Computed values

compound; space group; theory; result; observed
ZrCl4; P2/c; PBE+D3(BJ); "lattice parameter a 6.325 angstrom; unit cell dimension b 7.407 angstrom; cell parameter along the c axis 6.208 angstrom; ρ 2.809 g/cc; average nearest-neighbor distance ⟨dNN⟩ 2.395 angstrom; conventional-cell β 108.7 deg"; a = 6.361, b = 7.407, c = 6.256 Å (X-ray diffraction, on the paper's own axes), density = 2.8 g/cm³ (monoclinic)
Li2TeO3; Cmm2; LDA; computed band-gap energy 2.45 eV; -